Formula	Space group	Functional	Volume per atom [Å³/atom]	lab value
Be3MgS4	P3m1, No. 156	hybrid DFT (HSE06)	15.6	-
VO	Pmmn, No. 59	DFT (r2SCAN)	9.7	VO (Fm-3m): volume = 8.74 Å³/atom (diffraction)
Mg5K3Cs3F16	I4mm, No. 107	r²SCAN+rVV10	14.2	-
LaSn	I41/amd	DFT (r2SCAN)	32.4	-
UZnAsN	R-3m	DFT (r2SCAN)	17.6	-
GdPaHf6O16	P1	DFT (r2SCAN)	12.1	-
PtPd3Sb4	P2/m, No. 10	DFT (r2SCAN)	20.7	-
TiInSc7Mg2Te14Se2	R3m, No. 160	r²SCAN+rVV10	30.9	-